Computed values

crystal & symmetry & system & theory & E$_{form}$ [eV atom⁻¹] & expt. \\
\hline
CsMo$_2$O$_2$(PO$_4$)(P$_2$O$_7$) & P2/c, monoclinic & - & r2SCAN+U & -2.35 & - \\
KNaIrO$_4$ & C2/c, monoclinic & - & r2SCAN+rVV10 & -1.27 & - \\
CuGe$_2$P$_3$ & Cc, monoclinic & - & r²SCAN & -0.14 & - \\
RbPt$_2$Al$_2$ & I4/mmm, tetragonal & - & r²SCAN & -0.60 & - \\
Rb$_3$BiV$_2$O$_8$ & P$\bar{3}$m1, trigonal & - & r²SCAN & -2.30 & - \\
K3TaO2F4 & Imm2 & - & r2SCAN+rVV10 & -3.10 & - \\
CaBeGe & P4/nmm, tetragonal & - & r²SCAN & -0.45 & - \\
Mn$_5$GeTe$_3$ & P4/nmm, tetragonal & - & r2SCAN+rVV10 & -0.42 & - \\
PdPtCu & R3m, rhombohedral & - & r²SCAN & -0.09 & - \\
Cs$_2$CrS$_2$ & P$\bar{1}$, triclinic & - & r²SCAN & -1.11 & - \\
LuRh & Pm$\bar{3}$m, cubic & - & r²SCAN & -1.02 & - \\
LaMnZn & P4/nmm, tetragonal & - & r²SCAN & -0.16 & - \\
Cu4Be3B3S10 & C2 & - & PBE & -0.54 & - \\
KLi$_2$NbO$_4$ & P6$_3$cm, hexagonal & - & r2SCANh & -2.50 & - \\
Zn2CrO4 & I-42d & - & r2SCAN+U & -1.77 & - \\
Ba$_2$YBiO$_6$ & C2/m, monoclinic & - & r2SCANh & -2.67 & - \\
chalcopyrite TlAgTe$_2$ & - & - & r²SCAN & -0.17 & TlAgTe2 (I-4m2): formation enthalpy = -62.1 kJ/mol, or -0.1609 eV/atom (298 K, EMF) \\
Rb$_3$InTeI$_4$ & R3m, rhombohedral & - & r²SCAN & -1.23 & - \\
CsFeO2 & C2/c & - & r2SCAN+U & -1.65 & - \\
Ta$_4$Co$_3$ & P6/mmm, hexagonal & - & r²SCAN & -0.10 & - \\
CuNi$_3$O$_4$ & C2/m, monoclinic & - & r2SCAN+U & -1.08 & - \\
Li$_3$FeO$_4$ & P2/c, monoclinic & - & r2SCANh & -1.85 & - \\
GdCuAs$_2$ & P2$_1$/m, monoclinic & - & r²SCAN & -0.92 & - \\
Hf$_2$SnO$_6$ & P2/c, monoclinic & - & r²SCAN & -3.11 & - \\
PtSeS & P3m1, trigonal & - & r²SCAN & -0.44 & - \\
Dion–Jacobson layered perovskite CsLaNb$_2$O$_7$ & - & - & r2SCANh & -3.12 & - \\
Nb5AuBeAl & Fmmm & - & r²SCAN & -0.19 & - \\
Ag2HgSnS4 & P-42c & - & r2SCAN+rVV10 & -0.29 & - \\
NiAs-type PtSb & - & - & r²SCAN & -0.43 & formation enthalpy = -105 kJ/mol (298.15 K, direct synthesis calorimetry) \\
Ta2FePtSn2 & P-4m2 & - & r²SCAN & -0.30 & - \\
CsTlAgF6 & I-4m2 & - & r²SCAN & -2.00 & - \\
KFe$_2$P$_2$ & I4/mmm, tetragonal & no spin & r2SCAN+rVV10 & -0.40 & - \\